## sulvanite-type Cu3VTe4 (space group P-43m)
r2SCAN meta-GGA results
calculated least direct gap: 1.01 eV

## perovskite cadmium metastannate
HSE06 hybrid DFT results
calculated least direct gap: 2.64 eV
experiment: band gap 3.0 eV (powder)

## SrNiAl4 (space group Cmcm)
r2SCAN meta-GGA results
net moment: 0.00 μB/atom

## LaAgOS (space group P4/nmm)
strained cells' stresses (r2SCAN) results
longitudinal modulus, as AMSET was given it: 130 GPa

## Ho3N2 (space group P-3m1)
anisotropic Eliashberg theory in r2SCAN results
superconducting temperature by anisotropic Eliashberg theory in r2SCAN, with any correction for spin-orbit coupling: 0.0 K

## MgSi2 (space group P4332), (310) face
r2SCAN meta-GGA results
surface energy: 0.40 J/m2

## Cd5Te4S (space group R3m)
HSE06+D3 results
energy of formation: -0.49 eV/atom

## KLaO2 (space group R-3m)
HSE06 hybrid DFT results
calculated least direct gap: 5.22 eV